Computed values

| crystal | space group | system | observed | functional | remark | result |
|---|---|---|---|---|---|---|
| Sr2ZrAlO6 | Fm-3m | - | - | r²SCAN | - | electronic density of states near the Fermi level (within about 0.2 eV) 0.450 states/eV per atom |
| V3Fe | Pm-3n | -2.25% biaxial strain in the (001) plane | - | AM05 | - | electronic density of states near the Fermi level (within about 0.2 eV) 0.792 states/eV per atom; E(ε) − E(0) 20.46 meV atom⁻¹; half-trace of the in-plane stress tensor (compression negative) -12.32 GPa |
| Rb4H4TeSSe2 | Cm | on the lattice of Cs4H4TeSSe2 | - | r²SCAN | without LO-TO splitting | highest Γ-point phonon frequency 2648 cm-1 |
| Ba2Bi3 | C2/m | - | Ba2Bi3 (Immm): volume = 38.43 Å³/atom (293 K, diffraction) | HSE06 | - | V/N 38.9 Å^3/atom |